Task: estimate the DFT (PBEsol) result for SrHfSe3 (space group P-1).
Answer: bulk modulus B 35 GPa

Q: What does TPSS give for Pt$_{5}$Au (space group P4/mmm, #123)?
A: The cell volume per atom is 15.7 Å³/atom.

Task: estimate the rev-vdW-DF2 result for CuGa$_{3}$As$_{2}$Se$_{2}$ (space group P$\bar{4}$m2, #115) (external pressure of 4.5 GPa).
Answer: cell volume per atom 21.5 Å³/atom

Q: What does HSE06 hybrid DFT give for CaZn2AlSi (space group Imm2)?
A: The min. optical phonon freq. at Γ (imag. as negative) is 108.9 cm^-1.

Q: What does r²SCAN+rVV10 give for NbWSSe3 (space group P3m1)?
A: The cell volume per atom is 20.8 Å³/atom.

Task: estimate the HSE06 hybrid DFT result for Mg$_{2}$S$_{3}$O (space group P2$_{1}$, #4) (remark: doubtful: it includes the strain energy of another functional's geometry).
Answer: formation energy from the elements -1.18 eV/atom

Task: estimate the r²SCAN+SOC result for Al$_{5}$P$_{2}$AsBi$_{2}$ (space group C2, #5).
Answer: cell volume per atom 25.0 Å³/atom

Task: estimate the SevenNet-0 (machine-learned potential) result for ordered PbSe$_{0.8}$Te$_{0.2}$ (space group R$\bar{3}$m, #166) (remark: without LO-TO splitting).
Answer: maximum zone-center phonon frequency (no LO-TO splitting) 136 cm^-1

Q: What does optB88-vdW give for SrGe2Br6 (space group C2/m) (remark: doubtful: it includes the strain energy of another functional's geometry)?
A: The formation energy from the elements is -1.39 eV/atom.

Task: estimate the DFT-LDA result for AlB2-type magnesium diboride.
Answer: cell volume per atom 9.2 Å³/atom
As measured, it has a volume of 9.68 Å³/atom (diffraction).

Q: What does DFT (PBEsol) give for Cd$_{4}$BeS$_{5}$ (space group I$\bar{4}$m2, #119) (remark: doubtful)?
A: The low-frequency dielectric constant is 9.9.

Q: What does DFT (PBEsol) give for RbTcF$_{6}$ (space group Fm$\bar{3}$m, #225) ((110) in-plane biaxial strain of +3%, no out-of-plane cell relaxation)?
A: The min. optical phonon freq. at Γ (imag. as negative) is 29.66 cm^-1.

Task: estimate the r2SCAN meta-GGA result for Cd2SnS4 (space group I-42m).
Answer: density ρ 4.175 g/cc, average nearest-neighbor distance ⟨d$_{NN}$⟩ 2.448 angstrom, lattice constant a 5.922 angstrom, unit cell dimension c 10.70 angstrom and average distance between S and its 3 nearest neighbours 2.502 angstrom

Task: estimate the r²SCAN+rVV10 result for ZrNbAl$_{4}$ (space group F$\bar{4}$3m, #216).
Answer: cell volume per atom 16.5 Å³/atom

Q: What does r2SCAN meta-GGA give for lead(II) oxide (space group Imm2, #44) (ε$_{biax}$ = +1.6% in the (001) plane)?
A: The energy relative to the unstrained structure is 2.332 meV/atom and the mean in-plane normal stress in the tension-positive convention is 1.215 GPa.

Task: estimate the TM result for ordered Sc$_{0.25}$Ga$_{0.25}$Al$_{0.5}$N (space group P2/m, #10) (fixed ScInAl$_{2}$N$_{4}$ cell).
Answer: calculated min. direct gap 1.737 eV

Q: What does SCAN give for Ru2GaP (space group P4/mmm)?
A: The formation energy from the elements is -0.41 eV/atom.

Q: What does DFT (PBEsol) give for ordered Zr$_{0.5}$Ti$_{0.5}$PdSi$_{2}$ (space group P4mm, #99) (remark: without LO-TO splitting)?
A: The maximum zone-center phonon frequency (no LO-TO splitting) is 338 cm^-1.

Q: What does DFT (PBEsol) give for K$_{3}$Ta$_{2}$BiO$_{9}$ (space group P$\bar{3}$m1, #164) ((0001) in-plane biaxial strain of +2.25%, no out-of-plane cell relaxation)?
A: The mean in-plane normal stress in the tension-positive convention is 7.925 GPa.

Task: estimate the r2SCAN meta-GGA result for SrRh$_{2}$As$_{2}$ (space group I4/mmm, #139).
Answer: cell volume per atom 19.9 Å³/atom

Q: What does HISS give for Ba$_{2}$Mn$_{3}$As$_{2}$O$_{2}$ (space group I$\bar{4}$m2, #119) (remark: doubtful)?
A: The calculated band gap E$_{g}$ is 0.80 eV.

Task: estimate the r²SCAN+rVV10 result for wurtzite manganese telluride (space group P6$_{3}$mc, #186) (remark: not the ground state).
Answer: net spin moment 2.50 Bohr magnetons per atom

Task: estimate the DFT (PBEsol) result for ordered CdS$_{0.75}$Te$_{0.125}$Se$_{0.125}$ (space group Pm, #6).
Answer: formation energy from the elements -0.59 eV/atom

Task: estimate the rSCAN result for Mg$_{2}$AlB$_{6}$ (space group R$\bar{3}$m, #166) (remark: doubtful: it includes the strain energy of another functional's geometry).
Answer: E$_{mix}$ (ref. AlB$_{2}$ and MgB$_{2}$, both P6/mmm) -29.44 meV/atom

Task: estimate the DFT (PBEsol) result for NbCo$_{2}$Cu (space group Fm$\bar{3}$m, #225) ((001) in-plane biaxial strain of +1.5%, no out-of-plane cell relaxation).
Answer: calculated band gap E$_{g}$ 0.00 eV

Task: estimate the PET-OMAD-S (machine-learned potential) result for CsNa$_{2}$Bi (space group Pmmn, #59) (remark: without LO-TO splitting).
Answer: maximum zone-center phonon frequency (no LO-TO splitting) 176 cm^-1

Task: estimate the DFT (PBEsol) result for Ba1 Ga2 Ni1 Rh1 (space group I-4m2).
Answer: min. optical phonon freq. at Γ (imag. as negative) 97.77 cm^-1, ab-plane electron-phonon resistivity at 300 K 30.73 μΩ cm, phonon-limited resistivity along the c axis at 300 K 20.45 μΩ cm, electron-phonon coupling parameter 0.357 and electronic mean free path at T = 300 K 7.107 nm

Q: What does SCAN+rVV10 give for Ca$_{2}$TiPtO$_{6}$ (space group I4/m, #87) (remark: doubtful)?
A: The CBM effective mass is 0.43 m₀.

Q: What does MS-B86bl give for Ga4NSb2As (space group I-42m)?
A: The formation energy from the elements is -0.02 eV/atom.

Q: What does HSE06 hybrid DFT give for ZrCuSn (space group P6$_{3}$mc, #186) ((0001) in-plane biaxial strain of +1.5%, no out-of-plane cell relaxation)?
A: The min. optical phonon freq. at Γ (imag. as negative) is 81.54 cm^-1.

Task: estimate the r2SCAN meta-GGA result for Ca9Te2Se (space group C2/m).
Answer: average Ca-site bond length (first coordination sphere) 3.765 angstrom

Task: estimate the r2SCAN meta-GGA result for MgGdCu$_{2}$ (space group Fm$\bar{3}$m, #225).
Answer: cell volume per atom 18.4 Å³/atom